DFT-PBEsol predicts that Mo2As2P (Amm2) has a density of states N(E) averaged over approximately EF ± 0.4 eV of 0.280 states/eV per atom and a relative energy vs. the Imm2 ordering with 30% heteroatomic pairs of -76.05 meV atom⁻¹.
Measurements on C3H6N8O6 (P-1) find a volume of 10.13 Å³/atom (298 K, diffraction). rVV10 gives C3H6N8O6 (P-1) a mean atomic volume of 9.8 Å^3/atom.
DFT-PBE predicts that Al7FeMn4Lu (Imm2) has a net magnetic moment μ of 0.00 Bohr magnetons per atom.
rVV10 gives SiTe (C2) (ε_[100] = -0.5%, uniaxial) a strain energy per atom of 0.032 meV atom⁻¹ and a uniaxial stress σ (positive in tension) of -0.092 GPa.
DFT-PBEsol predicts that InGa6As5Bi2 (Imm2) ((001) in-plane biaxial strain of +2.25%) has a mean atomic volume of 26.4 Å^3/atom.
DFT-PBEsol predicts that In3Hf5 (Cmmm) has a ΘD (elastic) of 249.8 K.
WC predicts that ZrTaNb (P3m1) (-2.4% biaxial strain in the (0001) plane) has a reflectance at 589 nm of 57.24 %, a real refractive index (589 nm) of 2.596, an extinction coefficient κ (λ = 589 nm) of 3.369, a real refractive index (193 nm) of 0.895 and an extinction coefficient κ (λ = 193 nm) of 2.681.
DFT-r2SCAN gives Y2V2O7 (Fd-3m) (+2.25% biaxial strain in the (111) plane) a mean atomic volume of 11.7 Å^3/atom.
DFT-r2SCAN predicts that V4MoIr5 (P4/mmm) has a formation energy from the elements of -0.52 eV per atom.
r2SCAN+D3(BJ) predicts that Li3GaN2 (Ia-3) (-3% biaxial strain in the (110) plane) has an average electronic part of the relative permittivity of 4.662 and a n∞ (orientational average) of 2.159.
DFT-PBEsol predicts that Ir2Nb (C2/m) has a lowest optical phonon frequency at Γ (imaginary shown as negative) of 82.94 1/cm.
MS2 predicts that Sn3As4 (P-43m) (P = 1 GPa) has a hole effective mass (harmonic mean over directions) of 0.357 m_e.
MGGAC gives In4HgS3 (P2/c) a density of states N(E) averaged over approximately EF ± 0.4 eV of 0.267 states/eV per atom.
DFT-r2SCAN gives Mo2W3N5 (Cm) ((001) in-plane biaxial strain of +1%) a density of states N(E) averaged over approximately EF ± 0.2 eV of 0.521 states/eV per atom, a strain energy per atom of 3.832 meV atom⁻¹ and an average in-plane normal stress (+ tensile, − compressive) of 6.235 GPa.
DFT-PBEsol predicts that In5Ti3 (Pmmm) has a formation energy from the elements of -0.17 eV per atom.
LAK predicts that Sc2VPO8 (I-4m2) (at 3 GPa) has a mean atomic volume of 11.2 Å^3/atom.
DFT-r2SCAN gives AlZr4 (I4/mmm) a density of states N(E) averaged over approximately EF ± 0.2 eV of 1.090 states/eV per atom.
DFT-PBEsol gives Ni4TiS4 (I-42m) a B0 of 125 GPa.
DFT-HSE06 gives MnScCl5 (C2/c) (spin spiral with a rotation angle of 90°) a largest on-site spin moment of 4.286 μ_B and an energy relative to the ferromagnetically initialized state of -0.762 meV per Mn atom.
MACE-MPA-0 (machine-learned potential) predicts that MnCrSc2CSi2 (Cm) (Cm ordered phase, 33% dissimilar pairs) has a formation energy from the elements of -0.62 eV per atom.
GFN1-xTB (tight binding) predicts that 4H-GeC (ε_[0001] = -4.5%, uniaxial) has a conduction-band effective mass of 0.37 m_e.
PBE0 gives Cd4S2SeTe (P3m1) (ε_[0001] = -3%, uniaxial) a theoretical direct gap Eg,dir of 1.510 eV.
DFT-r2SCAN gives AgPd3Sc2 (P4mm) ((001) in-plane biaxial strain of -2%) a mean atomic volume of 17.0 Å^3/atom.
optB88-vdW predicts that C8H8O2Te2 (P-1) (P = 3 GPa) has a density of states N(E) averaged over approximately EF ± 0.4 eV of 0.091 states/eV per atom.